First-principles data

Nb4BeC2 (space group Cmcm) was studied in r2SCAN, where its plasma frequency anisotropy ω_p,mid/ω_p,max along the principal axes equals 0.85, its solar absorptance α_s (flat surface) equals 45 %, its light transmittance τ_v of a layer of thickness 10 nm under daylight illumination equals 24 %, its quasi-static Q_LSPR (−ε_1/ε_2) at 633 nm equals 0.00, its optical reflectance for 633 nm light equals 53 % and its difference in %R between polarizations (λ = 633 nm) equals 3 points.
VCo4Ga3 (space group I4/mmm) was studied in r2SCAN, where its mass density equals 8.77 g/cm3, its energy above the convex hull of competing phases equals 5 meV/atom, its cohesive energy E_c equals 4.26 eV per atom and its density of states at the Fermi energy equals 0.48 per eV per atom.
hexagonal La2O2S was studied in r2SCAN+rVV10, where its enthalpy of formation equals -3.50 eV per atom. Experimentally, La2O2S (P-3m1) has a formation enthalpy of -1724 kJ/mol, or -3.573 eV/atom (powder, average of compiled experimental values).
Cu2MgGeSe4 (space group I-42m) was studied in perturbation theory (r2SCAN), where its ε_inf specified in the AMSET settings equals 9.5.
Within r2SCAN, MgAl10O16 (space group R3m) is found to have a K_0 of 208 GPa.
Ti4WN4 (space group I4/m) was studied in r2SCAN, where its total magnetic moment per atom equals 0.00 μ_B/atom.
AcN (space group P63mc) (temperature: 300, mass of: N, mass: 29.0) was studied in Boltzmann equation in r2SCAN, with N's mass set to 29, where its directionally averaged κ_L at 300 K from the r2SCAN phonon BTE with one element's mass altered equals 16.63 W m⁻¹ K⁻¹, its phonon thermal conductivity κ_ph in the highest-κ direction at 300 K, from the Boltzmann equation with r2SCAN and a modified mass for one element equals 20.45 W m⁻¹ K⁻¹, its lowest directional κ_L at 300 K (r2SCAN, phonon BTE, mass of one element altered) equals 14.73 W m⁻¹ K⁻¹, its ratio of κ_ph along the most conductive direction to that along the least conductive at 300 K with one element assigned a different mass (Boltzmann transport, r²SCAN meta-GGA) equals 1.39, its isotopically pure average lattice thermal conductivity at 300 K (r2SCAN, BTE, one element's mass changed) equals 16.63 W m⁻¹ K⁻¹ and its mean relative phonon linewidth at 300 K (BTE, r2SCAN, one element's mass changed) equals 1.50 %.
MgTeO4 (space group P21/c) was studied in Meep, on r2SCAN with the gap of HSE06, where its flat-lens zone efficiency η under 532 nm illumination equals 21 %.
SrPd4As2 (space group P42/mnm) was studied in isotropic Eliashberg theory in r2SCAN, where its isotropic Eliashberg T_c (r2SCAN) equals 0.0 K.
Bi3AsTe6 (space group Pm) was studied in HSE06 (remark: without spin-orbit coupling), where its computed energy gap equals 0.77 eV.
Within r2SCAN, SrMg2Ag4 (space group I4/mmm) is found to have an atomic volume of 21.3 Å3/atom.
Within r2SCAN+rVV10, Pd13Ge2 (space group P-1) is found to have a mass density of 11.49 g/cm3, an energy above the convex hull of competing phases of 32 meV/atom, a cohesive energy E_c of 4.62 eV per atom and a density of states at the Fermi energy of 0.66 per eV per atom.
Sc3Bi2Te (131) (space group C2/m) was studied in r2SCAN+rVV10, where its workfunction equals 3.71 eV.
Within r2SCAN, SrCaZn (space group P4/nmm) is found to have a mass density of 3.17 g/cm3, an energy above the convex hull of competing phases of 27 meV/atom, a cohesive energy E_c of 1.92 eV per atom and a density of states at the Fermi energy of 0.85 per eV per atom.
Within phonons at Γ and the response to a field (r2SCAN), K2ZnO2 (space group Ibam) is found to have a zero-frequency dielectric constant ε(0) given to AMSET of 11.8 and an effective polar phonon energy of 42 meV.
Within r2SCAN, TiWC2 (space group R-3m) is found to have a mass density of 10.42 g/cm3, an energy above the convex hull of competing phases of 110 meV/atom, a cohesive energy E_c of 7.47 eV per atom and a density of states at the Fermi energy of 0.29 per eV per atom.
Ho2CCl2 (space group R-3m) was studied in HSE06 (remark: 4f levels left out), where its computed minimum direct band gap equals 1.65 eV.
half-Heusler TiPtSn (space group F-43m) was studied in HSE06, where its computed minimum direct band gap equals 2.18 eV.
Within r2SCAN+rVV10, K2WO4 (space group C2/m) is found to have a mass density of 4.36 g/cm3, an energy above the convex hull of competing phases of -86 meV/atom and a cohesive energy E_c of 5.46 eV per atom. Experimentally, it has a density of 4.208 g/cm³ (monoclinic).
Within r2SCAN, ZrPdSi (space group Pnma) is found to have a mass density of 7.61 g/cm3, an energy above the convex hull of competing phases of -110 meV/atom, a cohesive energy E_c of 5.86 eV per atom and a density of states at the Fermi energy of 0.07 per eV per atom.
SrCa2Zn4 (space group Immm) was studied in r2SCAN, where its modulus of rigidity equals 12 GPa and its E-modulus equals 31 GPa.
ZnMnTi2O6 (space group R3) was studied in HSE06, on the structure from r2SCAN+U, where its high-frequency dielectric constant equals 5.15.
Within r2SCAN, TaNbCu2Al2 (120) (space group Amm2) is found to have a surface formation energy of 2.38 J/m².
Os2NbGa (space group Fm-3m) was studied in r2SCAN, where its mass density equals 15.10 g/cm3, its energy above the convex hull of competing phases equals -47 meV/atom, its cohesive energy E_c equals 6.69 eV per atom and its density of states at the Fermi energy equals 0.06 per eV per atom.